compound; space group; system; theory; remark; result; lab value
GaNTi2 MAX phase; -; for T = 300 K; DFT-r2SCAN; -; "third- to second-order force ratio F_3/F_2 in percent at classical thermal displacements 13; four-phonon share of heat-carrying phonon scattering in per cent 5; percentage contribution of tunneling to thermal conductivity 0.00"; -
silver hexafluorotantalate; P42/mcm; -; DFT-r2SCAN; -; "percent expansion of the a axis for 1% volume expansion 0.29; relative change in cell parameter c (%) for a relative volume change of 1% 0.42"; -
Zn2Sc2O5; R3m; -; DFT-r2SCAN; -; "dimensionless Fröhlich hole–phonon coupling constant 3.31; binding energy of the hole polaron 246 meV; hole polaron effective mass 4.2 m₀; average longitudinal optical (LO) phonon energy 71 meV"; -
Ca4Cl6O; P63mc; -; DFT-r2SCAN; -; "averaged Ca self-IFC 88 N/m; averaged O self-IFC 150 N/m; averaged Cl self-IFC 58 N/m"; -
CsGeS5Ta; P-1; p-type carriers; r2SCAN + SOC; The undoped crystal's own electrons and holes change the coefficient by 10 μV/K or more up to 10¹⁸ per cm³ at 900 K, and the second set's often at heavier doping and lower temperature too. Those values hang on the gap, and on giving electrons and holes the same relaxation time. r2SCAN usually makes a gap too narrow. HSE06 gives these bands a gap of 1.70 eV; "Seebeck coefficient at 600 K and a carrier concentration of 1e+18 cm⁻³ 739 μV K⁻¹; Seebeck coefficient at 600 K and a carrier concentration of 1e+19 cm⁻³ 541 μV K⁻¹; Seebeck coefficient at 600 K and a carrier concentration of 1e+20 cm⁻³ 344 μV K⁻¹; Seebeck coefficient at 600 K and a carrier concentration of 1e+21 cm⁻³ 159 μV K⁻¹"; -
SSe4Zn5; P3m1; -; DFT-r2SCAN; signs depend on the cell's orientation; "d15 coefficient 2.0 pC/N; d22 coefficient -0.6 pC/N; d31 coefficient 0.6 pC/N; d33 coefficient -0.8 pC/N"; -
BeCdSn2As4; I-4; -; r2SCAN+rVV10; -; "rms atomic displacement of beryllium per Cartesian direction at 298 K 0.110 Å; rms atomic displacement of cadmium per Cartesian direction at 298 K 0.117 Å; rms atomic displacement of tin per Cartesian direction at 298 K 0.098 Å; rms atomic displacement of arsenic per Cartesian direction at 298 K 0.097 Å"; -
GeO2; Ima2; -; DFT-r2SCAN; -; "electronic contribution to the dielectric constant 2.30; ε_ionic 1.83; n 1.52; birefringence 0.044; sub-bandgap reflectance 0.042; electronic polarisability 4.17 Å³ per formula unit"; "GeO2 (P42/mnm): electronic permittivity = 4.4 (along c); GeO2 (amorphous): refractive index = 1.607 (at 589 nm); GeO2 (hexagonal, P3121): size of the birefringence = 0.04"